* tetragonal ordered Sc0.5In0.5N (#123), at a pressure of 3 GPa: LDA V/N 11.4 Å³ per atom
* cubic VFe2In (#225): LDA V/N 12.4 Å³ per atom
* wurtzite AlN (#186), ε_biax = +1% in the (0001) plane: PBEsol hole eff. mass (directional harmonic avg.) 0.639 m₀, total energy per atom referenced to zero strain 2.579 meV/atom, mean in-plane stress (negative in compression) 4.310 GPa
* cubic KTaO3 (#221): PBEsol unit cell dimension a 3.990 Å, density 7.006 g/cm^3, mean nearest-neighbour distance 2.160 Å; vs experimental value: a = 3.989 Å (perovskite, cubic, 298 K), density = 7.022 g/cm³ (cubic perovskite, calculated from crystal structure)
* Au2S (Pn-3m): HSE06@PBE calculated minimum direct energy gap 2.686 eV
* rock-salt PbTe: PBEsol unit cell dimension a 6.444 Å, density 8.312 g/cm^3, mean nearest-neighbour distance 3.222 Å, shortest Te nearest-neighbour distance 3.222 Å, distance from Te to its farthest first-shell neighbor 3.222 Å; vs experimental value: a = 6.46 Å (cubic, 298 K), density = 8.242 g/cm³ (cubic, 300 K)
* hexagonal WC, at a pressure of 2.5 GPa: r²SCAN bulk resistivity × MFP, c direction 31.56 10⁻¹⁶ Ω m²
* rock-salt SrSe (#225), -2.4% [110] uniaxial strain, lateral dimensions fixed: GW (G₀W₀@PBE) calculated minimum direct energy gap 3.941 eV; vs experimental value: unstrained SrSe (NaCl type, Fm-3m): smallest direct gap = 4.47 eV (single crystal, 2 K, direct gap at X point)
* zinc-blende AlAs (#216): PBEsol calculated minimum direct energy gap 1.897 eV; vs experimental value: smallest direct gap = 3.03 eV (zincblende, 300 K, excitonic gap, photoluminescence)
* tetragonal TaMo3 (#123): LAK (remark: doubtful: it includes the strain energy of another functional's geometry) ΔE_f -0.08 eV atom⁻¹
* rock-salt LaSe (#225): PBE V/N 28.8 Å³ per atom; vs experimental value: volume = 27.60 Å³/atom (diffraction)
* rutile SnO2 (#136), ε_biax = -2% in the (001) plane: GW (G₀W₀@PBE) calculated minimum direct energy gap 2.571 eV; vs experimental value: unstrained SnO2 (rutile, P42/mnm): band gap = 3.5 eV
* wurtzite CdS (P63mc): PBEsol bulk elastic modulus 61 GPa; vs experimental value: bulk modulus = 62.7 GPa (greenockite, single crystal, 298 K, adiabatic)
* hexagonal VB2, at a pressure of 15 GPa: PBE bulk elastic modulus 343 GPa; vs experimental value: VB2 (P6/mmm) at ambient pressure: bulk modulus = 322 GPa
* MgAgAs-type ScAuSn, at a pressure of 1.5 GPa: LDA V/N 21.1 Å³ per atom; vs experimental value: ScAuSn (F-43m) at ambient pressure: volume = 22.04 Å³/atom (diffraction)
* B2 NiGa: PET-OMAD-S (machine-learned potential) G_Hill 28.45 GPa, VRH Young's modulus 80.35 GPa, elastic stiffness coefficient c11 155.9 GPa, elastic stiffness coefficient c12 151.1 GPa, elastic stiffness coefficient c44 83.48 GPa, ν_VRH 0.412